hybrid DFT (HSE06) run on Al2Li3 (No. 166) finished: ΔHf = -0.2 eV atom⁻¹
BLYP run on L21 Co2FeGe finished: ΔHf = 0.0 eV atom⁻¹ [observed: formation enthalpy = -46 kJ/mol (give or take 0.022, at 298 K, by direct synthesis calorimetry)]
hybrid DFT (HSE06) run on spinel CdCr2O4 (Fd-3m) finished: volume per atom = 11 Å³ per atom [observed: volume = 11.34 Å³/atom (diffraction)]
hybrid DFT (HSE06) run on Li2GeO3 (Cmc21) (remark: of the electrons alone, at long wavelengths) finished: optical refractive index = 1.66, Δn = 0.0314 [observed: refractive index = 1.73 (orthorhombic, at 589 nm, single value)]
optB88-vdW run on gray tin (tin) finished: unit cell dimension a = 6.632 Å [observed: a = 6.489 Å (298 K, semiconducting form)]
PBE0 run on HT-lithium cobalt oxide finished: elastic stiffness constant C33 = 252 GPa, elastic stiffness constant C44 = 63.3 GPa, elastic stiffness constant C66 = 157 GPa
r2SCAN+D3 run on silver tungstate (No. 34) finished: maximum Gamma-point phonon wavenumber with the LO-TO correction = 897 cm^-1
BEEF-vdW run on GdPt (Pnma) finished: unit cell dimension a = 7.216 Å, unit cell dimension b = 4.577 Å, unit cell dimension c = 5.696 Å [observed: a = 7.088, b = 4.499, c = 5.591 Å (polycrystal, diffraction, on the paper's own axes)]
r2SCAN+rVV10 run on chalcocyanite (copper sulfate) finished: volume per atom = 11 Å³ per atom [observed: volume = 11.36 Å³/atom (diffraction)]
PBE0 run on Ba3Se9Ta2 (No. 14) finished: calculated bandgap energy = 2.6 eV [observed: band gap = 1.6 eV (monoclinic Ba3TM2Se9 type, powder, 298 K, UV-vis diffuse reflectance)]
r2SCAN+D3 run on orthorhombic calcium silicon nitride finished: ΔHf = -1.5 eV atom⁻¹
revTPSS run on demicheleite-(I) (bismuth sulfoiodide) finished: unit cell dimension a = 8.553 Å, unit cell dimension b = 4.166 Å, unit cell dimension c = 10.446 Å [observed: a = 8.46, b = 4.14, c = 10.15 Å (diffraction, on the paper's own axes)]